DFT results

Q: What does r²SCAN+U+rVV10 give for ordered TiI0.5Br1.5 [No. 31]?
A: The cell volume per atom is 29.4 Å³/atom.

Task: estimate the r²SCAN+U result for the rubidium cobalt fluoride Rb3Co2F9 [No. 5].
Answer: cell volume per atom 15.7 Å³/atom

Q: What does r2SCAN give for intermetallic ZrFe6Al6 [No. 71]?
A: The cell volume per atom is 13.7 Å³/atom.

Task: estimate the r2SCAN result for intermetallic Ti5IrZn4 [No. 123].
Answer: cell volume per atom 15.1 Å³/atom

Q: What does r2SCAN give for Cr5Rh6Ir [Immm]?
A: The cell volume per atom is 13.6 Å³/atom.

Q: What does r²SCAN+U give for NaCuF3 (sodium copper trifluoride) [No. 14]?
A: The cell volume per atom is 11.6 Å³/atom.

Q: What does r2SCAN give for Fe2GeP [No. 14]?
A: The cell volume per atom is 12.5 Å³/atom.

Q: What does r2SCAN give for potassium calcium fluoride fluoroperovskite [No. 221]?
A: The cell volume per atom is 17.2 Å³/atom.

In the lab, RbAuF4 (I4/mcm) shows a volume of 18.86 Å³/atom (diffraction).
Q: What does r2SCAN give for RbAuF4 (rubidium tetrafluoroaurate) [No. 140]?
A: The cell volume per atom is 18.9 Å³/atom.

Task: estimate the r2SCAN result for intermetallic MgCo4Zn8 [No. 139].
Answer: cell volume per atom 13.6 Å³/atom

Task: estimate the r²SCAN+U result for Tl2NiO4 [Ima2].
Answer: cell volume per atom 13.9 Å³/atom

Task: estimate the r²SCAN+rVV10 result for NbO2I [No. 62].
Answer: cell volume per atom 19.3 Å³/atom

As measured, C6H10N2O2 (P-1) has a volume of 8.37 Å³/atom (diffraction).
Q: What does r²SCAN+rVV10 give for C6H10N2O2 [No. 2]?
A: The cell volume per atom is 7.9 Å³/atom.

Q: What does r2SCAN give for the calcium zinc silicide Ca3Zn2Si3 [No. 63]?
A: The cell volume per atom is 21.8 Å³/atom.

Q: What does r2SCAN give for RbTb2CuS4 [Cmcm]?
A: The cell volume per atom is 23.6 Å³/atom.

Q: What does r²SCAN+rVV10 give for Cs2SrCeSe4 [P2/m]?
A: The cell volume per atom is 34.8 Å³/atom.

Q: What does r²SCAN+U+rVV10 give for the copper uranium bromide CuUBr6 [No. 5]?
A: The cell volume per atom is 31.0 Å³/atom.

Q: What does r²SCAN+U+rVV10 give for the indium chromium chloride InCrCl4 [No. 15]?
A: The cell volume per atom is 26.1 Å³/atom.

Q: What does r²SCAN+rVV10 give for NaTl2PSe4 [No. 121]?
A: The cell volume per atom is 27.3 Å³/atom.

Q: What does r2SCAN give for the platinum tin telluride Pt6SnTe2 [No. 107]?
A: The cell volume per atom is 19.1 Å³/atom.

Q: What does r²SCAN+rVV10 give for La4ZnSe2S [No. 10]?
A: The cell volume per atom is 27.9 Å³/atom.

Q: What does r²SCAN+rVV10 give for the cesium bismuth indium bromide CsBiIn2Br6 [No. 146]?
A: The cell volume per atom is 39.8 Å³/atom.

Task: estimate the r2SCAN result for intermetallic Ba2Zn4InSn3 [No. 115].
Answer: cell volume per atom 25.4 Å³/atom

Measurements on MgMn2O4 (I41/amd) find a volume of 10.88 Å³/atom (diffraction).
Q: What does r²SCAN+U give for MgMn2O4 [I41/a]?
A: The cell volume per atom is 10.8 Å³/atom.